Simulation summary

K2TaNbO6 (space group P4mm) | r²SCAN | calculated direct band gap: 2.839 eV
Y3ScO6 (space group R3), -0.5% (10-10) biaxial strain | PET-OMAD-S (machine-learned potential) | atomic volume: 13.4 Å3/atom
O3-NaRuO2, uniaxial [0001] strain of -4.5%, laterally clamped | RPBE | maximum site-projected spin moment: 0.823 μ_B
NiCu2 (space group I4/mmm) | GGA-PBE | electronic density of states near the Fermi level (within about 0.2 eV): 0.651 states/eV per atom | average electron speed at the Fermi level: 4.584 10⁵ m/s
NaCsGeH6 (space group F-43m) | GGA-PBEsol | B_0: 21 GPa
diamond-cubic Ge (space group Fd-3m) | r²SCAN (remark: without LO-TO splitting) | highest Γ-point phonon frequency: 300 cm-1 [measured: highest zone-centre phonon 301 cm⁻¹ (Raman spectroscopy)]
BaSi2 (space group P6/mmm), at p = 2 GPa | GGA-PBE | electronic density of states near the Fermi level (within about 0.2 eV): 0.581 states/eV per atom
L10 PtFe (space group P4/mmm) | EAM (force field) | lowest zone-center optical phonon frequency (negative if imaginary): 160.7 cm-1